Formula & Symmetry & Case & measured & Theory & Remark & Result \\
\hline
tetragonal Ga$_{4}$SnSb$_{2}$Se (1 1 0) surface & I-4 & - & - & r2SCAN+rVV10 & may be polar & γ$_{surf}$ 0.69 J/m^2 \\
hexagonal Hf$_{2}$S (10-10) surface & P6$_{3}$/mmc & - & - & r2SCAN & - & γ$_{surf}$ 1.84 J/m^2 \\
hexagonal LaNbSi$_{3}$ & P6$_{3}$/mmc & - & - & PBEsol & - & modulus of elasticity in shear 82 GPa; E-modulus 201 GPa \\
monoclinic Na$_{5}$InS$_{4}$ & P2$_{1}$/m & - & - & r2SCAN+rVV10 & - & net magnetization 0.00 μB/atom \\
NaSn3Se4 & I4/mmm & (105) surface & - & r2SCAN+rVV10 & - & γ$_{surf}$ 0.37 J/m^2 \\
CdIn2SnAs4 & I-42m & - & - & r2SCAN & - & calculated band gap E$_{g}$ 0.00 eV \\
G-phase Hf$_{6}$Co$_{16}$Ge$_{7}$ & - & - & - & r2SCAN & - & modulus of elasticity in shear 108 GPa; E-modulus 271 GPa \\
cubic MnFeSi$_{2}$ & Fm-3m & - & - & r2SCAN+DMFT at 600 K with a fixed double counting & - & E$_{g}$ from paramagnetic DMFT optics 0.0 eV; DMFT reflectance at 5000 nm 95 % \\
Ag$_{3}$TbTe$_{3}$ & R$\bar{3}$, No. 148 & - & - & r2SCAN+rVV10 & 4f moments left out & net magnetization 0.00 μB/atom \\
rock-salt PbSe & Fm-3m & carriers: electrons & - & HSE06 & - & m$_{e}$* (HSE06, lightest direction) 0.07 m₀; effective mass m* of electrons along the axis of largest mass from the HSE06 hybrid functional 0.07 m₀; assured conduction-band density of states effective mass at the HSE06 level 0.15 m₀; n-type Fermi surface complexity factor N$_{v}$*K* from HSE06 3; assured electron Fermi-surface complexity factor N$_{v}$*K* at the HSE06 level 3; HSE06 minimum direct CB1–CB2 splitting near the CBM 1.57 eV \\
Th6Mn23-type Lu6Fe23 & Fm-3m & - & - & r2SCAN & - & crystallographic density D$_{x}$ 9.12 g/cm^3; signed distance to the hull of all other phases (positive above) -35 meV atom⁻¹; atomisation energy per atom 4.67 eV atom⁻¹; Fermi-level density of states 0.33 per eV per atom \\
Ga11S16 & P-4m2 & - & - & r2SCAN & - & V/N 19.3 Å³ per atom \\
tetragonal SrCaMnO$_{4}$ & I4mm & - & - & Boltzmann equation in the hybrid HSE06 & - & ratio of coherences' conductivity κ$_{C}$ to total lattice thermal conductivity at 300 K (Boltzmann equation, HSE06) 9.17 %; avg. phonon linewidth/frequency (300 K, BTE, HSE06) 3.96 % \\
hexagonal LuYGa$_{6}$ & P6$_{3}$/mmc & - & - & r2SCAN & - & second-largest principal plasma energy ħω_p as a fraction of the largest 0.86; solar absorptivity of a planar surface 28 %; visible light transmittance of a film 200 nm thick 0.00 %; −ε$_{1}$/ε$_{2}$ at 555 nm 0.70; R at 555 nm 73 %; reflectivity difference ΔR between polarisations at λ = 555 nm 3 points \\
monoclinic CsLiCrO$_{4}$ & P2$_{1}$/c & - & - & HSE06 & - & calculated band gap E$_{g}$ 4.51 eV \\
monoclinic RbO$_{3}$ & P2$_{1}$/c & - & - & r2SCAN, with HSE06's ε∞ & - & highest zone-centre vibrational frequency including the LO shift 1087 cm^-1 \\
Ga4SnSb2Te & I-4 & - & - & r2SCAN & - & crystallographic density D$_{x}$ 5.43 g/cm^3; signed distance to the hull of all other phases (positive above) 22 meV atom⁻¹ \\
orthorhombic Ag$_{2}$CdGeS$_{4}$ (1 0 0) surface & Pna2$_{1}$ & - & - & r2SCAN & - & ionization potential (IP) 5.95 eV \\
monoclinic Ca$_{4}$YO(BO$_{3}$)$_{3}$ & Cm & - & thermal conductivity = 3.01 W/(m K) (single crystal, along Z, 293 K, along dielectric axis Z) & Boltzmann equation in r2SCAN & - & relative coherence contribution to the lattice thermal conductivity at 300 K (BTE, r2SCAN) 34.00 %; κ$_{L}$,max/κ$_{L}$,min (r2SCAN, 300 K) 1.4; minimum over directions of the r2SCAN lattice thermal conductivity (LTC) at 300 K 1.59 W/mK; r2SCAN average phonon linewidth-to-frequency ratio at 300 K 5.7 %; average κ$_{L}$ at 300 K (BTE, r2SCAN) 1.83 W/mK \\
tetragonal Ba$_{2}$CaMoO$_{6}$ & I4/m & - & Ba2CaMoO6 (Fm-3m): volume = 14.71 Å³/atom (diffraction) & r2SCAN & - & V/N 14.8 Å³ per atom \\
Hf2V2C3 & C2/m & - & - & r2SCAN & - & V/N 12.1 Å³ per atom \\
monoclinic BaCuCl$_{3}$ & P2$_{1}$/c & - & - & r2SCAN+rVV10 & - & net magnetization 0.00 μB/atom \\
SrGa12O19 & P63mc & (10-11) surface & - & r2SCAN & may be polar & γ$_{surf}$ 1.94 J/m^2 \\
tetragonal Y$_{8}$Ge$_{5}$As & I-4 & - & - & r2SCAN & - & crystallographic density D$_{x}$ 5.56 g/cm^3; signed distance to the hull of all other phases (positive above) 28 meV atom⁻¹; atomisation energy per atom 5.04 eV atom⁻¹; Fermi-level density of states 0.78 per eV per atom \\